First-principles data

compound	symmetry	system	theory	remark	result	measured
Mg₃BN₃ (magnesium boron nitride)	P6₃/mmc	-	HSE06	-	calculated electronic band gap 2.5 eV	-
MnTiF₆ (manganese hexafluorotitanate)	R-3	constrained to the MnNiF₆ lattice	r2SCAN	-	mean NN distance 1.887 angstrom; average Ti-site bond length (6 nearest neighbors) 1.863 angstrom	-
LaZrNi₂Ge₂	P-3m1	-	LDA	doubtful: it includes the strain energy of another functional's geometry	E_form -0.8 eV per atom	-
HgTl₂PbCl₄	C2/m	(100) biaxial strain, ε = -1%	QSGW	-	calculated electronic band gap 3.6 eV	-
K₂H₂I₃Br	P3m1	-	r2SCAN	-	E_form -1.0 eV per atom	-
Sr₂OTe	P4/nmm	-	r2SCAN	-	mean atomic volume 27 A^3/atom	-
NaLiMg₂I₆	Cm	-	r2SCAN	-	wavenumber of the lowest-lying optical phonon at the Brillouin zone centre (negative if imaginary) 25.92 cm^-1; ⟨ε∞⟩ 3.301; static refractive index n(0) averaged over directions 1.817	-
TaTe₄ (tantalum tetratelluride)	P4/mcc	-	MN12-SX	-	calculated electronic band gap 0.0 eV	band gap 0 eV (metallic, no gap)
YTaAs	I4/mmm	(001) biaxial strain, ε = +2.25%	PBEsol	-	wavenumber of the lowest-lying optical phonon at the Brillouin zone centre (negative if imaginary) 116.7 cm^-1	-
Sc₂NiZn	P4/mmm	-	PBEsol	-	mean atomic volume 17 A^3/atom	-
YLu₂TaO₇	Cmcm	-	GAM	-	E_form -3.0 eV per atom	-
Au₂Ga₂Te₃Se	C2	(001) biaxial strain, ε = -1.2%	PBEsol	-	energy difference ΔE with respect to the unstrained lattice 1.890 meV atom⁻¹; average in-plane stress (tensile positive) -0.902 GPa	-
La₃MnN	P4/mmm	-	HSE06	-	average DOS within approximately ±0.4 eV of the Fermi level 0.614 states/eV per atom; spin polarization near the Fermi level -12.87 %; maximum spin magnetic moment on a single atom 4.746 μB	-
CsInI₂	C2/c	-	TASK	-	calculated electronic band gap 3.9 eV	-
In₂Te	R-3m	-	r²SCAN+SOC	-	calculated electronic band gap 0.0 eV	-
BaAuIn	P-6m2	-	LDA	-	average DOS within approximately ±0.2 eV of the Fermi level 0.618 states/eV per atom; mean carrier speed at the Fermi energy 5.592 10⁵ m/s; Hill-averaged shear modulus GH 17.51 GPa; Young's modulus (Voigt–Reuss–Hill average) 46.84 GPa; elastic stiffness constant C11 92.94 GPa; elastic stiffness constant C12 60.13 GPa	-
MoSi	P2₁3	-	PBEsol	-	average DOS within approximately ±0.2 eV of the Fermi level 0.671 states/eV per atom	-
PtS₂Cl₂	C2/m	-	r²SCAN+D3(BJ)	-	mean atomic volume 21 A^3/atom	-
Ti₃In	I4/mmm	under uniaxial strain of +1% in the [001] direction	r2SCAN	-	mean lateral strain ε_lat -0.300 %	-
ZrGeO₄ (zirconium germanate)	Cmmm	-	SevenNet-l3i5 (machine-learned potential)	without LO-TO splitting	highest phonon wavenumber at q = 0 (without LO–TO splitting) 740 cm^-1	ZrGeO4 (I41/a): highest zone-centre phonon 802 cm⁻¹ (powder, Raman spectroscopy)
SrCuAg	P-6m2	-	WC	doubtful	mean carrier speed at the Fermi energy 6.720 10⁵ m/s	-
SiP (silicon phosphide)	R-3m	-	r²SCAN+D3(BJ)	without LO-TO splitting	highest phonon wavenumber at q = 0 (without LO–TO splitting) 563 cm^-1	SiP (Cmc21): highest zone-centre phonon 554 cm⁻¹ (polarised Raman)
Ga₆N₅As	P31m	-	PBEsol	without LO-TO splitting	highest phonon wavenumber at q = 0 (without LO–TO splitting) 641 cm^-1	-
Ru₂Al₃	I4/mmm	under uniaxial strain of -1% in the [100] direction	r²SCAN-L	-	average DOS within approximately ±0.2 eV of the Fermi level 0.271 states/eV per atom; energy difference ΔE with respect to the unstrained lattice 1.199 meV atom⁻¹; uniaxial tensile stress (negative in compression) -2.567 GPa	-
VRh	Pm-3m	-	PET-OMat-S (machine-learned potential)	-	mean atomic volume 14 A^3/atom	VRh (P4/mmm): volume 13.58 Å³/atom (diffraction)
Zn₃CdO₂S₂	C2	-	PBEsol	doubtful	⟨ε∞⟩ 6.355; static refractive index n(0) averaged over directions 2.521	-
hcp Hf	P63/mmc	+1% biaxial strain in the (10-10) plane	rMS-RPBEl	-	average DOS within approximately ±0.2 eV of the Fermi level 0.783 states/eV per atom; mean carrier speed at the Fermi energy 4.054 10⁵ m/s; Drude plasma energy ħω_p averaged over directions 4.192 eV; direction-averaged ρλ 13.93 10⁻¹⁶ Ω m²; energy difference ΔE with respect to the unstrained lattice 3.138 meV atom⁻¹; average in-plane stress (tensile positive) 2.112 GPa	-
ZnTe (zinc telluride)	-	-	AFQMC	-	E_coh 2.461 eV per atom	cohesive energy 2.28 eV per atom (printed per chemical bond, four bonds per atom pair)
TiIrCu	Cmcm	-	r²SCAN+D3(BJ)-ATM	-	average DOS within approximately ±0.2 eV of the Fermi level 0.680 states/eV per atom	-
SrBi₂S₆	P-31m	under uniaxial strain of +2% in the [1-100] direction	r2SCAN	-	mean atomic volume 28 A^3/atom	-
Sr2CN2O	R-3m	-	PBEsol	-	static dielectric constant κ 12	-
ScTiInAl	I4/mmm	constrained to the ZrScInAl lattice	r2SCAN	-	wavenumber of the lowest-lying optical phonon at the Brillouin zone centre (negative if imaginary) 97.39 cm^-1	-